{"formula": "Cs2TeI6", "sg": "Fm-3m", "xc": "HSE06, corrected for spin-orbit coupling", "calculated band gap [eV]": 1.8, "measured": "optical gap = 1.52 eV (optical)"}
{"formula": "InPS4", "sg": "I-4", "xc": "HSE06+D3", "calculated band gap [eV]": 3.5, "measured": "band gap = 3.44 eV"}
{"formula": "LaVO4", "sg": "P21/c", "xc": "HSE06 hybrid DFT", "calculated least direct gap [eV]": 5.37}
{"formula": "NaSi3BO8", "sg": "P-1", "xc": "PBE+D3", "elastic constant C33 [GPa]": 114, "elastic constant C44 [GPa]": 56.2, "elastic constant C66 [GPa]": 36.7}
{"formula": "Ba2YbTaO6", "sg": "Fm-3m", "xc": "RPBE", "spin moment of Yb [μB]": 0.83}
{"formula": "CaTa2O6", "sg": "Pnma", "xc": "r2SCAN meta-GGA", "lattice constant a [Å]": 11.093, "lattice constant b [Å]": 7.505, "lattice constant c [Å]": 5.363, "measured": "a = 11.068, b = 7.505, c = 5.378 Å (diffraction, on the paper's own axes)"}
{"formula": "RDP (RbH2PO4)", "sg": "I-42d", "xc": "B3LYP", "formation energy [eV/atom]": -1.9, "measured": "formation enthalpy = -1562.9 kJ/mol, or -2.0248 eV/atom (298 K)"}
{"formula": "Heusler Ni2TaAl", "xc": "DFT-LDA", "formation energy [eV/atom]": -0.5}
{"formula": "pyrite FeS2", "xc": "r2SCAN meta-GGA", "calculated least direct gap [eV]": 0.98}
{"formula": "cubic Laves phase CaAl2", "xc": "SCAN", "elastic constant C33 [GPa]": 122, "elastic constant C44 [GPa]": 40.8, "elastic constant C66 [GPa]": 40.8}
{"formula": "MnP-type PtGe", "xc": "HSE06 hybrid DFT", "volume [Å³/atom]": 16, "measured": "volume = 16.08 Å³/atom (diffraction)"}
{"formula": "cubic Cu3N", "xc": "HSE06 hybrid DFT", "remark": "the highest polar mode's", "TO phonon at Γ [cm⁻¹]": 660}
{"formula": "K2EuGeSe5", "sg": "P21/c", "xc": "vdW-DF-cx", "volume [Å³/atom]": 28, "measured": "volume = 29.22 Å³/atom (167 K, diffraction)"}
{"formula": "LiLuF4", "sg": "I41/a", "xc": "r2SCAN+D4", "isotropic shear modulus [GPa]": 35.8, "isotropic Young's modulus [GPa]": 95.5, "isotropic Poisson's ratio": 0.332, "elastic constant C11 [GPa]": 140, "elastic constant C12 [GPa]": 60.6, "elastic constant C13 [GPa]": 69.2}
{"formula": "orthorhombic HoFeO3", "xc": "HSE06 hybrid DFT", "lattice constant a [Å]": 5.570, "lattice constant b [Å]": 7.590, "lattice constant c [Å]": 5.247, "measured": "a = 5.582, b = 7.585, c = 5.268 Å (orthorhombic perovskite, 7 K, Pnma setting, powder X-ray diffraction, on the paper's own axes)"}
{"formula": "Cs2CdGe3S8", "sg": "P212121", "case": "r2SCAN+rVV10 optimized structure", "xc": "DD-RSH-CAM with r2SCAN's spin-orbit coupling", "calculated band gap [eV]": 4.4, "measured": "band gap = 3.38 eV (orthorhombic)"}
{"formula": "CsCl-type TlI", "sg": "Pm-3m", "xc": "HSE06+D3", "TO phonon at Γ [cm⁻¹]": 38.9, "measured": "zone-centre TO phonon = 52 cm⁻¹ (CsCl type)"}
{"formula": "Cs2Sb", "sg": "Pnma", "xc": "PBE+D3", "formation energy [eV/atom]": -0.4}
{"formula": "β-NbPt3", "xc": "HSE06 hybrid DFT", "volume [Å³/atom]": 15, "measured": "volume = 15.35 Å³/atom (diffraction)"}
{"formula": "Heusler Co2MnSi", "xc": "BLYP", "lattice constant a [Å]": 5.707, "measured": "a = 5.645 Å"}
{"formula": "BaY2CuO5", "sg": "Pnma", "xc": "HSEsol", "lattice constant a [Å]": 12.033, "lattice constant b [Å]": 5.599, "lattice constant c [Å]": 7.072, "measured": "a = 12.176, b = 5.659, c = 7.133 Å (diffraction, on the paper's own axes)"}
{"formula": "SrMgSnSe4", "sg": "Fdd2", "case": "r2SCAN+rVV10 optimized structure", "xc": "CAM-B3LYP", "calculated band gap [eV]": 5.4, "measured": "SrMgSnSe4 (orthorhombic): band gap = 1.8 eV"}
{"formula": "cubic Laves phase ScNi2", "xc": "PBE+D3", "lattice constant a [Å]": 6.824, "measured": "a = 6.926 Å (C15 Cu2Mg type)"}
{"formula": "orthorhombic Sb2Se3", "sg": "Pnma", "xc": "AM05", "calculated least direct gap [eV]": 0.79, "measured": "smallest direct gap = 1.17 eV (orthorhombic, 298 K)"}
{"formula": "rock-salt MgS", "sg": "Fm-3m", "xc": "r2SCANh", "remark": "without LO-TO splitting", "highest zone-center phonon frequency [cm-1]": 237, "measured": "highest zone-centre phonon = 240 cm⁻¹ (infrared spectroscopy)"}
{"formula": "AuSe", "sg": "C2/m", "xc": "OFR2", "formation energy [eV/atom]": -0.1, "measured": "formation enthalpy = -8.36 kJ/mol (with 3–5% of the gold replaced by silver, at 298 K, by solid-state galvanic cells)"}
{"formula": "Na2Ti3O7", "sg": "P21/m", "xc": "HSE06 hybrid DFT", "remark": "the highest polar mode's", "TO phonon at Γ [cm⁻¹]": 934}
{"formula": "orthorhombic EuF3", "xc": "revPBE+D3", "volume [Å³/atom]": 13, "measured": "volume = 12.74 Å³/atom (diffraction)"}
{"formula": "β-PbF2", "xc": "HSE06+D3", "bulk modulus [GPa]": 76, "measured": "bulk modulus = 60.17 GPa (fluorite, 298 K, adiabatic, from single-crystal elastic constants, resonance)"}
{"formula": "post-perovskite CaPtO3", "xc": "r2SCANh", "calculated band gap [eV]": 2.7}
{"formula": "CeIr2", "sg": "Fd-3m", "xc": "MS2", "volume [Å³/atom]": 18}
{"formula": "rocksalt CaTe", "sg": "Fm-3m", "xc": "r2SCAN+rVV10", "isotropic shear modulus [GPa]": 27.4, "isotropic Young's modulus [GPa]": 67.5, "isotropic Poisson's ratio": 0.230, "elastic constant C11 [GPa]": 96.4, "elastic constant C12 [GPa]": 14.2, "elastic constant C13 [GPa]": 14.2}